Task: estimate the MACE-MPA-0 (machine-learned potential) result for a C-for-N substitution (CN) in Zr$_{4}$GaPN$_{2}$ [P$\bar{6}$m2, No. 187] (1 of 8 replaced).
Answer: substitution energy E$_{sub}$ 1.46 eV

Task: estimate the PBEsol result for RhGa [P2$_{1}$3, No. 198].
Answer: mean atomic volume 13.9 Å3/atom
Measurements on RhGa (Pm-3m) find a volume of 13.55 Å³/atom (diffraction).

Task: estimate the PBEsol result for Li$_{2}$BaMg$_{2}$Si$_{2}$ [R$\bar{3}$m, No. 166].
Answer: formation enthalpy -0.33 eV/atom

Q: What does HISS give for the (11-20) surface of CaPtGa [P-6m2] (8.6 Å film) (remark: doubtful: it includes the strain energy of another functional's geometry)?
A: The γ$_{surf}$ is 1.02 J/m².